LDA run on SiTe (Cmc21), S substituting for Te, 4.17% S finished: theoretical largest eigenvalue gap in the neighborhood of the Fermi level = 0.382 eV, theoretical energy of the lowest unoccupied state relative to the highest occupied state = 0.382 eV [lab value: undoped SiTe (amorphous): optical gap 1.24 eV (mobility edge to mobility edge transition, pump-probe reflectivity)]
DSH run on CsLaSTe (R3m), neutral Te vacancy, 28-atom cell (remark: doubtful: a hybrid seldom loses a moment, so this one has probably kept a false state from its start) finished: theoretical largest eigenvalue gap in the neighborhood of the Fermi level = 2.573 eV, total spin magnetic moment of the cell = 0.000 Bohr magnetons, highest spin magnetic moment among all atomic sites = 0.001 Bohr magnetons
HSE06 run on Ba2TiO4 (P2_1/c, no. 14) finished: theoretical largest eigenvalue gap in the neighborhood of the Fermi level = 5.794 eV, theoretical energy of the lowest unoccupied state relative to the highest occupied state = 5.794 eV
HISS run on ordered Ge0.5Si0.5O2 (Pmmm, no. 47) finished: theoretical largest eigenvalue gap in the neighborhood of the Fermi level = 6.482 eV, theoretical energy of the lowest unoccupied state relative to the highest occupied state = 6.482 eV
r2SCAN+D3(BJ) run on Ba2In2O5 (C2/c), neutral In vacancy, 36-atom cell finished: theoretical largest eigenvalue gap in the neighborhood of the Fermi level = 0.426 eV, theoretical energy of the lowest unoccupied state relative to the highest occupied state = 0.426 eV [lab value: Ba2In2O5 (Ima2): optical gap 2.94 eV (at an unstated temperature, by diffuse reflectance spectroscopy, on a polycrystal)]
r²SCAN run on MgTiO3 (P-1, no. 2) finished: theoretical largest eigenvalue gap in the neighborhood of the Fermi level = 3.973 eV, theoretical energy of the lowest unoccupied state relative to the highest occupied state = 3.973 eV [lab value: MgTiO3 (geikielite, R-3): band gap 3.7 eV]
AM05 run on CaWO4 (I4_1/a, no. 88) finished: theoretical largest eigenvalue gap in the neighborhood of the Fermi level = 3.976 eV, theoretical energy of the lowest unoccupied state relative to the highest occupied state = 3.976 eV
revPBE0 run on CaSeO4 (Cmce, no. 64), N(O) center (site 1 of 3), 1 in 16 finished: theoretical largest eigenvalue gap in the neighborhood of the Fermi level = 3.713 eV, theoretical energy of the lowest unoccupied state relative to the highest occupied state = 3.713 eV, total spin magnetic moment of the cell = 1 Bohr magnetons, highest spin magnetic moment among all atomic sites = 0.590 Bohr magnetons
TM run on NiAs-type MgTe (P6_3/mmc, no. 194), Ge(Te) center, 1 in 24 finished: theoretical largest eigenvalue gap in the neighborhood of the Fermi level = 0.394 eV, theoretical energy of the lowest unoccupied state relative to the highest occupied state = 0.394 eV [lab value: undoped MgTe (F-43m): band gap 3.6 eV]
evGW@r2SCAN run on chalcopyrite AgGaS2, In(Ga) center, 1 in 8 finished: theoretical largest eigenvalue gap in the neighborhood of the Fermi level = 2.074 eV, theoretical energy of the lowest unoccupied state relative to the highest occupied state = 2.074 eV [lab value: undoped AgGaS2 (I-42d): band gap 2.62 eV (298 K)]
HSE06 run on BaLaAuTe3 (P2_1/m, no. 11), neutral Li(i) center, 24-atom cell finished: theoretical largest eigenvalue gap in the neighborhood of the Fermi level = 1.019 eV, theoretical energy of the lowest unoccupied state relative to the highest occupied state = 0.000 eV
DD-r2SCANH run on ordered Ga0.75Al0.25P0.5As0.5 (Fmm2, no. 42), neutral Vac(As) center, 32-atom cell (remark: doubtful: the run may have ended in a false, metastable or unconverged electronic or spin state) finished: theoretical largest eigenvalue gap in the neighborhood of the Fermi level = 0.709 eV, theoretical energy of the lowest unoccupied state relative to the highest occupied state = 0.000 eV, total spin magnetic moment of the cell = 0.250 Bohr magnetons, highest spin magnetic moment among all atomic sites = 0.043 Bohr magnetons
HSE06 run on Cd5ZnSe6 (P3m1, no. 156), neutral Zn(Se) center (site 5 of 6), 36-atom cell (remark: doubtful: the moment doesn't fit the electron count, so bands are partly filled on this k-mesh) finished: theoretical largest eigenvalue gap in the neighborhood of the Fermi level = 0.762 eV, theoretical energy of the lowest unoccupied state relative to the highest occupied state = 0.000 eV, total spin magnetic moment of the cell = 1.5 Bohr magnetons, highest spin magnetic moment among all atomic sites = 0.188 Bohr magnetons
HSE06 run on MgZn6O7 (R3m, no. 160), neutral Vac(Zn) center (site 1 of 6), 42-atom cell finished: theoretical largest eigenvalue gap in the neighborhood of the Fermi level = 1.681 eV, total spin magnetic moment of the cell = 2 Bohr magnetons, highest spin magnetic moment among all atomic sites = 0.586 Bohr magnetons
HSEsol run on γ-GaSe (R3m), W substituting for Se (site 1 of 2), 1 in 14 (remark: doubtful: the moment doesn't fit the electron count, so bands are partly filled on this k-mesh) finished: theoretical largest eigenvalue gap in the neighborhood of the Fermi level = 0.849 eV, theoretical energy of the lowest unoccupied state relative to the highest occupied state = 0.000 eV, total spin magnetic moment of the cell = 2.25 Bohr magnetons, highest spin magnetic moment among all atomic sites = 1.784 Bohr magnetons [lab value: undoped GaSe (R3m): band gap 2.0 eV]
r²SCAN run on SrCaGe (F-43m), Lu substituting for Ca, 1 in 8 (remark: doubtful: the moment doesn't fit the electron count, so bands are partly filled on this k-mesh) finished: theoretical largest eigenvalue gap in the neighborhood of the Fermi level = 0.505 eV, theoretical energy of the lowest unoccupied state relative to the highest occupied state = 0.000 eV
PBEsol run on Cs4SrSn3Se9 (R3, no. 146), neutral O(i) center, 34-atom cell finished: theoretical largest eigenvalue gap in the neighborhood of the Fermi level = 1.566 eV, theoretical energy of the lowest unoccupied state relative to the highest occupied state = 1.566 eV
HSE06 run on Fr2Se3 (Cc, no. 9), neutral O(i) center, 30-atom cell finished: theoretical largest eigenvalue gap in the neighborhood of the Fermi level = 1.766 eV, theoretical energy of the lowest unoccupied state relative to the highest occupied state = 1.766 eV
r2SCAN0 run on Na2SO3 (P-3), neutral Na vacancy (site 3 of 3), 36-atom cell finished: theoretical largest eigenvalue gap in the neighborhood of the Fermi level = 4.542 eV, theoretical energy of the lowest unoccupied state relative to the highest occupied state = 2.919 eV, total spin magnetic moment of the cell = 1 Bohr magnetons, highest spin magnetic moment among all atomic sites = 0.147 Bohr magnetons
HSE06 run on FePO4 (C2, no. 5), As(P) center, 1 in 4 finished: theoretical largest eigenvalue gap in the neighborhood of the Fermi level = 4.369 eV, theoretical energy of the lowest unoccupied state relative to the highest occupied state = 4.369 eV, total spin magnetic moment of the cell = 0.000 Bohr magnetons, highest spin magnetic moment among all atomic sites = 4.190 Bohr magnetons
PBEsol run on ScAg2GaS4 (I-4) finished: theoretical largest eigenvalue gap in the neighborhood of the Fermi level = 1.720 eV, theoretical energy of the lowest unoccupied state relative to the highest occupied state = 1.720 eV
HSE06 run on Ag3AsS4 (Pmn2_1, no. 31), Cu(As) center, 1 in 4 finished: theoretical largest eigenvalue gap in the neighborhood of the Fermi level = 0.915 eV, theoretical energy of the lowest unoccupied state relative to the highest occupied state = 0.000 eV
HSE06 run on MgPb2SnTe4 (P2/m, no. 10), neutral Vac(Mg) center, 32-atom cell finished: theoretical largest eigenvalue gap in the neighborhood of the Fermi level = 0.492 eV, theoretical energy of the lowest unoccupied state relative to the highest occupied state = 0.000 eV
HISS run on BaTi2AlO6 (Cm, no. 8), neutral F(i) center, 30-atom cell (remark: doubtful) finished: theoretical largest eigenvalue gap in the neighborhood of the Fermi level = 2.677 eV